r2SCAN gives NbZn2Ga in P4/mmm (-0.75% strain applied along the [100] axis) a density of states within about 0.2 eV of the Fermi energy of 0.196 states/eV per atom, a mean Fermi velocity ⟨v_F⟩ of 8.025 10⁵ m/s, an E(ε) − E(0) of 0.598 meV/atom and a uniaxial stress (tension positive) of -1.584 GPa. HISS gives InTaO4 in I41/a a V/N of 11.2 Å^3/atom. In experiments on InTaO4 (P2/c), the volume is 11.98 Å³/atom (diffraction). MACE-MPA-0 (machine-learned potential) predicts that ordered Mg0.5Cd0.25Zn0.25S in Cm (remark: without LO-TO splitting) has a highest phonon wavenumber at q = 0 (without LO–TO splitting) of 333 cm⁻¹. EAM (force field) gives Ta2WMo in P4/mmm a VRH shear modulus G of 94.73 GPa, a polycrystalline Young's modulus (Hill) of 249.8 GPa, an elastic stiffness c11 of 330.9 GPa, an elastic stiffness c12 of 177.2 GPa, an elastic stiffness c13 of 178.3 GPa and an elastic stiffness c33 of 333.1 GPa. r2SCAN predicts that SnC in P3m1 (+2.4% biaxial strain in the (0001) plane, other dimensions held) (remark: doubtful) has an ε(0) of 14.2. PBEsol gives LuAuGe in P63mc (+2% strain applied along the [1-100] axis) a mean transverse strain ε_trans of -0.703 %. EAM (force field) predicts that L10 NiFe in P4/mmm has a V/N of 11.3 Å^3/atom. When NiFe (P4/mmm) is measured, the volume is 11.49 Å³/atom (diffraction). PBEsol predicts that Zn2GeSiSb4 in I-42m has a bulk modulus K of 54 GPa. r2SCAN predicts that Mn2RuSi in F-43m (remark: doubtful: the run may have ended in a false, metastable or unconverged electronic or spin state; without LO-TO splitting) has a highest phonon wavenumber at q = 0 (without LO–TO splitting) of 303 cm⁻¹. PBEsol predicts that FrCs3Cl4 in Cmmm (remark: doubtful) has a hole conductivity effective mass (directional harmonic mean) of 1.599 m_e. r2SCAN gives CaPd2GeSi in I4mm a 300 K lattice-scattering resistivity in the basal plane of 23.66 micro-ohm cm, a phonon-limited electrical resistivity ρ_c at room temperature of 16.50 micro-ohm cm, a total EPC strength λ of 0.498 and a mean free path of electrons at room temperature of 6.006 nm. r2SCANh predicts that ordered Mg0.5Cd0.5S in P-4m2 has a calculated bandgap energy of 3.23 eV. PBEsol gives In2AlGaN3As in Cm a V/N of 15.7 Å^3/atom. LDA predicts that Ag2CdGeSe2Te2 in C2 (+1% strain applied along the [010] axis) has a V/N of 27.8 Å^3/atom. r2SCAN+D3(BJ)-ATM gives Au2SiS3 in Cmc21 a V/N of 22.7 Å^3/atom. r2SCAN predicts that Mg2Cd4ZnTe7 in R3m (remark: doubtful) has a c-axis lattice thermal conductivity at room temperature of 3.777 W/(m·K). HSE06 predicts that ordered Zr0.5Ti0.5Si in P21/m has a calculated bandgap energy of 0.00 eV. HSE03 predicts that CaNiPN in P4/nmm has a density of states within about 0.2 eV of the Fermi energy of 0.303 states/eV per atom. PBEsol gives ScGaCO in R-3m a min. optical phonon freq. at Γ (imag. as negative) of 101.0 cm⁻¹, a mean electronic dielectric constant ε_∞ of 8.911 and an isotropically averaged refractive index n(λ → ∞) of 2.985. HSE06 gives LiCuGa2Se4 in I-42m (+1% strain applied along the [100] axis) a unit cell dimension c of 11.69 angstrom, a theoretical density of 4.834 g/cc, an average nearest-neighbor distance of 2.443 angstrom, a shortest bond length from Li to its first coordination sphere of 2.485 angstrom, a maximum first-shell bond length around lithium of 2.485 angstrom and a mean transverse strain ε_trans of -0.371 %. HISS gives La2PtAg in P4/mmm a density of states within about 0.2 eV of the Fermi energy of 0.817 states/eV per atom and a mean Fermi velocity ⟨v_F⟩ of 5.448 10⁵ m/s. HSE06 gives Fe2Ga2S5 in P-3m1 (remark: not the ground state) a magnetic moment of 0.89 μB per atom. LDA+U predicts that BaSrCdMoO6 in F-43m has an average electron effective mass of 1.94 m_e. PBEsol+DMFT predicts that L10 TiGa has a largest paramagnetic-state d-shell local moment at long times of 0.250 μ_B, a max. instantaneous d moment of 1.637 μ_B and a quasiparticle mass enhancement 1/Z of 1.273.